Computed values

Zn6SeS2Te3 (P31m, trigonal) by PET-OMat-S (machine-learned potential) → volume 25.4 Å3/atom
ZrTaTi2Si4 (Pmmm, orthorhombic), biaxially strained by -1.2% in the (100) plane by PET-OMAD-S (machine-learned potential) → volume 15.2 Å3/atom
InNbC2 (P6_3mc, hexagonal), biaxially strained by -3% in the (0001) plane by DFT (PBEsol) → volume 14.6 Å3/atom
ordered W0.25Mo0.75SeTe (P-6m2, hexagonal), biaxially strained by +2% in the (0001) plane by rev-vdW-DF2 → volume 23.5 Å3/atom
3R-TaS2 (R3m) by optB88-vdW → volume 19.6 Å3/atom [measured: TaS2 (Fmm2): volume = 35.06 Å³/atom (diffraction)]
YZnIn (Imma, orthorhombic) by DFT (PBEsol) → volume 21.3 Å3/atom
Hf3CN2 (C2/m, monoclinic), biaxially strained by -1% in the (001) plane by PET-MAD-S 1.6 (machine-learned potential) → volume 11.7 Å3/atom
dyscrasite (Ag3Sb) (Pmm2, orthorhombic) by DFT-LDA → volume 18.4 Å3/atom [measured: volume = 18.69 Å³/atom (diffraction)]
CsCuI3 (P6_3/mmc, hexagonal) by MS2 → volume 37.1 Å3/atom
KTaS3 (R3c) by DFT (PBE) → volume 23.5 Å3/atom
NaBBr4 (Cmcm, orthorhombic) by DFT-LDA → volume 26.5 Å3/atom
Fe6PtCo (P4/mmm, tetragonal) by PET-OMat-S (machine-learned potential) → volume 12.3 Å3/atom